When the lithium vanadium fluoride LiVF4 (No. 14) is calculated with PBE+U, the lattice parameter along the a axis is 5.610 angstrom, the b is 4.759 angstrom, the cell length c is 5.687 angstrom and the lattice angle β of the conventional cell is 113.8 deg.

We ran PW91 on the lead hafnium niobium oxide Pb2HfNbO6 (No. 99) (9 GPa) (remark: doubtful: it includes the strain energy of another functional's geometry) and found that its enthalpy relative to the P4/mmm phase is 6.83 meV per atom.

We ran PBE on BaAl2ZrO6 (R32) and found that its calculated smallest direct gap is 3.145 eV.

We ran r2SCAN on the calcium niobium vanadium oxide CaNb5VO16 (No. 38) and found that its net spin moment is 0.00 μ_B/atom.

When hexagonal Ni2In (No. 194) is calculated with LDA, the volume is 12.9 Å3/atom. Measurements on Ni2In (P63/mmc) find a volume of 12.97 Å³/atom (diffraction).

We ran PBEsol on the aluminum yttrium lutetium oxide AlYLu2O6 (No. 155) and found that its mass density is 7.197 g/cm³, its mean nearest-neighbour (NN) spacing is 1.971 angstrom, its lattice parameter along the a axis is 5.543 angstrom, its cell length c is 14.61 angstrom and its ⟨d_NN⟩ (Al site, 3-fold coordination) is 1.772 angstrom.

We ran PBEsol on Ga6AlSb3As4 (R3m) and found that its formation energy from the elements is -0.22 eV per atom.

When NbReS2Se2 (R3m) (+2% biaxial strain in the (0001) plane) is calculated with PBE+D3(BJ), the ε_⊥ (normal to the (0001) plane) is -0.381 %.

We ran PET-OMat-S (machine-learned potential) on the Ru-Ni-Co compound RuNiCo2 (No. 123) and found that its incompressibility is 174 GPa.

We ran PBE on zirconium boride (No. 191) (constrained to the AlB2 lattice) (remark: without LO-TO splitting) and found that its maximum zone-center phonon frequency (no LO-TO splitting) is 959 cm^-1.

When KBa4Sb3O (I4/mcm) is calculated with PBE, the calculated electronic band gap is 1.05 eV.

When famatinite-type Cu3SbSe4 is calculated with r2SCAN, the volume is 22.6 Å3/atom. When Cu3SbSe4 (I-42m) is measured, the volume is 22.59 Å³/atom (diffraction).

We ran PBE on manganese gallium nitride (No. 221) (+5.4% shear, axes [110] and [001]) and found that its net spin moment is 0.60 μ_B/atom.

We ran HSE06@PBE on CdMgZn2Te4 (Pmm2) (+4.5% uniaxial strain along [010]) and found that its calculated smallest direct gap is 1.694 eV.

We ran LDA on H3 Mg3 Sb1 (No. 221) and found that its lowest q = 0 optical phonon frequency ν_opt (minus sign if imaginary) is -401.9 cm^-1.

When rock-salt zinc monosulfide (No. 225) is calculated with PBE (remark: doubtful: it includes the strain energy of another functional's geometry), the energy difference ΔE with respect to the P63mc phase is 319.0 meV per atom.

When InBP2 (R3m) (at 3 GPa) is calculated with PBE, the electronic density of states at the Fermi level N(E_F) is 0.133 states/eV per atom.

When ordered NiGe0.125Si0.875 (No. 8) ((001) in-plane biaxial strain of -1.5%) is calculated with MACE-MPA-0 (machine-learned potential), the E_strained − E_unstrained is 3.611 meV per atom and the average in-plane stress (tensile positive) is -3.190 GPa.

When Mg1 S2 Se1 Zn2 (No. 156) ((0001) in-plane biaxial strain of -1.5%) is calculated with PBE, the static relative permittivity is 8.7.

We ran r2SCAN on SrTi2SnO6 (P4/mmm) and found that its calculated smallest direct gap is 1.903 eV.

When the titanium vanadium oxide TiVO4 (No. 14) ((001) in-plane biaxial strain of -1.5%) is calculated with r2SCAN, the maximum first-shell O–neighbour separation r_max is 1.974 angstrom and the ε_⊥ (normal to the (001) plane) is 1.254 %.

We ran SevenNet-l3i5 (machine-learned potential) on La2YScO6 (P3m1) and found that its lowest q = 0 optical phonon frequency ν_opt (minus sign if imaginary) is 50.74 cm^-1.

When the tungsten cobalt nickel silicide WCo2Ni2Si7 (No. 160) ((0001) in-plane biaxial strain of +1%) is calculated with r2SCAN+rVV10, the electronic density of states near the Fermi level (within about 0.4 eV) is 0.312 states/eV per atom, the E_strained − E_unstrained is 2.719 meV per atom and the average in-plane stress (tensile positive) is 3.468 GPa.

When a sheet of zirconium vanadium tungsten selenide Zr2VWSe8 (biaxial in-plane strain ε = +3.6%) is calculated with MACE-MPA-0 (machine-learned potential) (remark: not the ground state), the E_strained − E_unstrained is 19.40 meV per atom and the mean in-plane 2D stress (positive = tensile) is 2.057 N/m.